First-principles data

hafnium triselenide (#11), -3% (001) biaxial strain / r2SCAN+D3(BJ) / mean atomic volume: 22.4 Å^3/atom
SnAgY (#186), +3.6% (0001) biaxial strain / DFT-PBEsol / mean atomic volume: 24.0 Å^3/atom
Cu₂Cr (#139) / DFT-PBEsol (remark: not the ground state; doubtful) / mean atomic volume: 11.2 Å^3/atom
pyrochlore Mn₂Lu₂O₇, 4 GPa / DFT-PBEsol / mean atomic volume: 10.4 Å^3/atom
Cr₃Ta₂C₂N₃ (#156) / PET-OMAD-S (machine-learned potential) / mean atomic volume: 9.2 Å^3/atom
Zn₂Ge₃ (#12) / DFT-PBEsol / mean atomic volume: 17.2 Å^3/atom
Y₄PSe₂S (#10) / WC / mean atomic volume: 22.2 Å^3/atom
Sn₄Pt (#68), under uniaxial strain of +1% in the [100] direction / DFT-r2SCAN / mean atomic volume: 24.0 Å^3/atom [experiment: unstrained Sn4Pt (Ccce): volume = 23.39 Å³/atom (diffraction)]
Ta4WSe10 (R3m) / r2SCAN+rVV10 / mean atomic volume: 21.9 Å^3/atom
Ge₃Si₂C (#156), 4 GPa / GFN1-xTB (tight binding) / mean atomic volume: 19.0 Å^3/atom
Cu₇MgS₅Se₃ (#156) / DFT-r2SCAN / mean atomic volume: 18.9 Å^3/atom
CsRbMgCrH6 (P3m1), spins alternating (0001) planes / DFT-r2SCAN / mean atomic volume: 16.8 Å^3/atom
SnTl₂F₂Cl₄ (#12), -2% (001) biaxial strain / r2SCAN+rVV10 / mean atomic volume: 23.7 Å^3/atom
MoNb₂O₈ (#35), +2% (001) biaxial strain / WC / mean atomic volume: 14.4 Å^3/atom
RhLiSe₂ (#164), 16 GPa / PET-OMAD-S (machine-learned potential) / mean atomic volume: 14.5 Å^3/atom
NiCo₃MoSi₇ (#25) / DFT-PBEsol / mean atomic volume: 13.0 Å^3/atom